Computed values

Task: estimate the r²SCAN+rVV10 result for orthorhombic Pb3O4 in Pbam.
Answer: enthalpy of formation -1.20 eV per atom
Experimentally, Pb3O4 (tetragonal, P42/mbc) has a formation enthalpy of -734.7 kJ/mol (298 K).

Task: estimate the r²SCAN result for Cu2GaBSe4 in I-4.
Answer: electron effective mass 0.15 m_e

Task: estimate the r²SCAN+rVV10 result for Nb4Pd in Fmmm.
Answer: enthalpy of formation -0.13 eV per atom

Task: estimate the r²SCAN+rVV10 result for CsPdH4 in P4/mmm.
Answer: maximum directional plasma frequency ωp,max 5.90 eV

Q: What does r²SCAN+D4 give for AgHgSI in Pmma?
A: The cell volume per atom is 29.2 Å3/atom.
In the lab, AgHgSI (Pmma) shows a volume of 29.06 Å³/atom (diffraction).

Task: estimate the HSE result for 3R-copper scandium oxide.
Answer: static dielectric constant 11.3

Q: What does r²SCAN give for LaAgO2 in P3m1?
A: The enthalpy of formation is -2.24 eV per atom.

Q: What does r²SCAN give for Li2CaSn in Fm-3m?
A: The enthalpy of formation is -0.58 eV per atom.